DFT results

Ga3PAs2 (space group Cm) | SevenNet-0 (machine-learned potential) | mean atomic volume 22.7 Å3/atom
cubic HfO2 (space group Fm-3m) | DFT-PBE | energy relative to the Pca21 phase 61.73 meV per atom
Ge2V2Te5 (space group P-3m1), 43% unlike-species pairs, P-3m1 ordering | HSEsol | net spin moment 0.48 μ_B/atom
Ti2SiGeO8 (space group Immm), +1.5% biaxial strain in the (001) plane | DFT-PBEsol | average electron effective mass 0.61 m_e
wurtzite ZnSe, +3% equibiaxial strain in (0001), other strain components zero | vdW-DF-cx (remark: without LO-TO splitting) | highest-frequency Γ mode without LO–TO splitting 204 cm⁻¹; vs experimental value: unstrained ZnSe (zinc blende, F-43m): highest zone-centre phonon = 205 cm⁻¹ (powder, 300 K, Raman scattering)
Mn3GaN (space group Pm-3m) | DFT-r2SCAN | density of states within about 0.2 eV of the Fermi energy 0.594 states/eV per atom | electron spin polarization in an energy window around EF -44.12 % | largest local spin magnetic moment μ_spin 2.989 μB; vs experimental value: ordered moment = 2.34 μB (cubic, for Mn, 4.2 K)
NbTe2 (space group P6_3/mmc) | PBE+D3(BJ) | calculated density 7.530 g/cm3 | average nearest-neighbor distance 2.789 Å | length of lattice vector a 3.613 Å | unit cell dimension c 13.58 Å | shortest Nb nearest-neighbor distance 2.789 Å; vs experimental value: NbTe2 (C2/m): density = 7.62 g/cm³
Ti3HfO8 (space group Pm) | DFT-PBEsol | mean atomic volume 17.4 Å3/atom
α-cristobalite SiO2 (space group P4_12_12) | mBJ | calculated direct band gap 8.508 eV; vs experimental value: SiO2 (P42/mnm): optical gap = 8.75 eV (single crystal, 290 K, optical absorption threshold)
Co2As (space group P4/nmm), in the unit cell of Cu2As | DFT-PBEsol | calculated electronic band gap 0.00 eV
Li2SnMoO6 (space group R-3) | WC | calculated electronic band gap 2.45 eV
MgSiN2 (space group R-3m) | DFT-PBEsol | energy relative to the Pna21 phase 212.7 meV per atom
rock-salt AgBr (space group Fm-3m), ε_biax = +0.5% in the (111) plane | DFT-PBEsol | lowest ω_opt(Γ) (< 0 if imaginary) 84.61 cm⁻¹
In4GaAs3Sb2 (space group Cm), ε_biax = +0.8% in the (010) plane | PET-OMAD-S+D3(BJ) (machine-learned potential) | mean atomic volume 28.6 Å3/atom
Bi4AsO4I (space group C2/m), uniaxially strained by -1.5% along [001] | DFT-r2SCAN | strain energy Es 1.156 meV per atom | σ (uniaxial, tension positive) -1.216 GPa
Ga2AlAs3 (space group P3m1) | PET-OMAD-S+D3(BJ) (machine-learned potential) | lowest ω_opt(Γ) (< 0 if imaginary) 50.86 cm⁻¹